Calculated properties

As measured, WSeS (P3m1) has an optical gap of 1.9 eV (film, 1 layer, 0 K, photoluminescence). We ran HSE06@PBE on WSeS (P-3m1) (+1.2% uniaxial strain along [1-100]) and found that its calculated energy band gap is 1.27 eV.

In experiments on ZnSe (P63mc), the volume is 22.39 Å³/atom (diffraction). When wurtzite ZnSe (P63mc) is calculated with GGA-PBEsol, the atomic volume is 22.5 Å3/atom.